formula  symmetry  case  method  V/N [Å3/atom]  experimental value
orthorhombic AuAgO<sub>2</sub>  Pmna, #53  -  rev-vdW-DF2+U  14.8  -
In2Ga3As2Sb3  R3m  +0.5% biaxial strain in the (10-10) plane  DFT-HSE06  29.1  -
hexagonal CaPt<sub>2</sub>Zn<sub>3</sub>  P6/mmm, #191  -  PET-MAD-S 1.6 (machine-learned potential)  17.4  -
monoclinic Ga<sub>4</sub>NP<sub>2</sub>As  Cm, #8  -  DFT-r2SCAN  18.3  -
VAg4  Fmmm  -  DFT-r2SCAN  16.4  -
B2 ScRu  Pm-3m  -  DFT-PBEsol  15.9  volume = 16.43 Å³/atom (diffraction)
tetragonal CsAgH<sub>3</sub>  I4/mmm, #139  -  DFT-PBEsol  17.2  -
stannite-type Cu<sub>2</sub>HgSiTe<sub>4</sub>  -  (110)-plane biaxial strain: +3%  DFT-HSE06  29.4  -
tetragonal Gd<sub>3</sub>GaO  P-4m2, #115  -  SevenNet-l3i5 (machine-learned potential)  21.4  -
In2Al3As3P2  R3m  at 1.5 GPa  PET-OMAD-S (machine-learned potential)  23.4  -
trigonal ZrWNb<sub>2</sub>N<sub>4</sub>  P3m1, #156  -  OFR2  10.7  -
trigonal ordered K<sub>0.5</sub>Li<sub>2.5</sub>Bi  P3m1, #156  -  r²SCAN+D3(BJ)  25.3  -
Sn2S3Se  Pm  -  rVV10  24.5  -
hexagonal Mg<sub>2</sub>CoAl<sub>3</sub>  P6<sub>3</sub>/mmc, #194  -  DFT-PBEsol  16.0  -
tetragonal YAu<sub>2</sub>Ge<sub>2</sub>  I4/mmm, #139  under 9 GPa pressure  DFT-HSE06  18.3  -
rhombohedral H<sub>4</sub>SnNI<sub>3</sub>  R3, #146  -  r²SCAN+rVV10  26.7  -
tetragonal CaLiPb  I4/mmm, #139  -  PET-OMAD-S (machine-learned potential)  26.2  CaLiPb (P-6m2): volume = 25.73 Å³/atom (293 K, diffraction)
trigonal NaLi<sub>2</sub>LaSb<sub>2</sub>  P-3m1, #164  -  rSCAN  24.7  -
rhombohedral Pb<sub>3</sub>CdSTe<sub>3</sub>  R3m, #160  -  DFT-r2SCAN  30.9  -
TiMoVCrC2  P4mm  -  optB88-vdW  11.2  -
HfTiNbPd  Cmm2  -  r²SCAN+rVV10  17.5  -
orthorhombic Sr<sub>2</sub>CuSi  Amm2, #38  -  DFT-PBEsol  27.1  -
tetragonal TiIrRhIn  I-4m2, #119  (001)-plane biaxial strain: -0.5%  DFT (LDA)  15.0  -
monoclinic Ca<sub>2</sub>MoO<sub>5</sub>  C2, #5  under 9 GPa pressure  DFT-PBEsol  13.4  -